monoclinic SnPb$_3$Se$_4$ (C2/m), at 3 GPa by DFT-LDA -> calculated E$_g$ 0.00 eV
cubic CoUBa$_2$S$_6$ (Fm$\bar{3}$m) by HSE06 hybrid DFT (remark: doubtful) -> calculated E$_g$ 1.30 eV
orthorhombic MgSbF$_5$ (Immm) by v2-sregTM -> calculated E$_g$ 2.31 eV
monoclinic AuNaCaGeS$_4$ (C2), -1.5% biaxial strain in the (010) plane by sX-LDA -> calculated E$_g$ 2.39 eV
orthorhombic Ni$_4$VHf (Pmmn) by DFT-LDA -> calculated E$_g$ 0.00 eV
MoB (I41/amd), +1% uniaxial strain along [001] by HSE06 hybrid DFT -> calculated E$_g$ 0.00 eV [lab value: unstrained MoB (α, I41/amd): band gap = 0 eV (metallic, no gap)]
tetragonal AlGaS$_2$ (I4/mcm) by LAK -> calculated E$_g$ 0.65 eV
rhombohedral Al$_4$InN$_2$P$_3$ (R3m), +2% biaxial strain in the (0001) plane by HSE06 hybrid DFT -> calculated E$_g$ 0.72 eV
rhombohedral Pt$_3$Te$_2$ (R32), +1.5% biaxial strain in the (11-20) plane by WC -> calculated E$_g$ 0.00 eV
Ba3Ge4 (Cmmm), -1% biaxial strain in the (001) plane by r2SCAN meta-GGA (remark: doubtful: the gap is so narrow that the bands may be crossed or inverted) -> calculated E$_g$ 0.12 eV
trigonal NiMnTe$_2$O$_8$ (P$\bar{3}$m1), on the lattice of MnNiSe2O8 by HSE12s -> calculated E$_g$ 3.56 eV
hexagonal WSiC$_2$ (P6$_3$mc), on the lattice of TiSiC2 by DFT-LDA -> calculated E$_g$ 0.00 eV
orthorhombic MnTlAgTe$_2$ (F222), at 1.5 GPa by GW (G₀W₀@r2SCAN) -> calculated E$_g$ 1.35 eV
monoclinic C$_2$H$_{10}$BN (P2$_1$/c), at 1.5 GPa by DFT-LDA -> calculated E$_g$ 6.59 eV
tetragonal GaMn$_6$Ge (P4/mmm), +1% biaxial strain in the (100) plane by HSE06 hybrid DFT -> calculated E$_g$ 0.00 eV
tetragonal AgTi$_2$ (I4/mmm), -2.25% uniaxial strain along [001] by mBEEF -> calculated E$_g$ 0.00 eV
rhombohedral SrRaSTe (R3m) by HSE06 hybrid DFT -> calculated E$_g$ 2.50 eV
monoclinic Sn$_2$PdCuS$_6$ (Cm) by HSE06 hybrid DFT -> calculated E$_g$ 1.12 eV
tetragonal Pt$_3$Cr (I4/mmm), spins up-up-down-down by PBEsol+SOC -> calculated E$_g$ 0.00 eV
CuGa4AlTe8 (P-42m), -3% uniaxial strain along [001] by HSE06 hybrid DFT -> calculated E$_g$ 1.04 eV
tetragonal Mg$_2$SeS (P$\bar{4}$m2), -3% uniaxial strain along [100], other dimensions held by DD-r2SCANH -> calculated E$_g$ 4.69 eV
ZrPdAuIn (F-43m), +2% biaxial strain in the (111) plane by HSE06 hybrid DFT -> calculated E$_g$ 0.00 eV
SrMg2Cu (Cmcm) by DFT (PBEsol) -> calculated E$_g$ 0.00 eV
monoclinic TaNa$_3$F$_8$ (C2/c), +2% biaxial strain in the (100) plane, other dimensions held by GW (G₀W₀@PBE) -> calculated E$_g$ 9.01 eV
wurtzite ZnTe, -2% uniaxial strain along [11-20] by DFT (PBEsol) -> calculated E$_g$ 1.24 eV [lab value: ZnTe (P63mc): band gap = 2.3 eV (nanostructure, micro-photoluminescence of single nanowires at room temperature)]
cubic TaLi$_3$O$_4$ (I$\bar{4}$3m) by DFT (PBEsol) -> calculated E$_g$ 4.37 eV [lab value: TaLi3O4 (alloy, Fm-3m): band gap = 4.65 eV]
trigonal Sn$_3$TeS$_3$Se$_2$ (P3m1) by rev-vdW-DF2 -> calculated E$_g$ 0.00 eV
orthorhombic Cd$_4$SSe$_2$Te (Pmm2), at 2 GPa by HSE06@PBE -> calculated E$_g$ 1.14 eV
alpha-CF4 (C2/c), at 1 GPa by r2SCAN+D3(BJ) -> calculated E$_g$ 10.70 eV
tetragonal InPt$_5$Co$_4$ (P4/mmm) by HSE06 hybrid DFT -> calculated E$_g$ 0.00 eV
RhCu4Al5 (C2/m), +4.5% biaxial strain in the (010) plane by MS0 -> calculated E$_g$ 0.00 eV
RhCo2Ir2Al5 (P4/mmm) by TM -> calculated E$_g$ 0.00 eV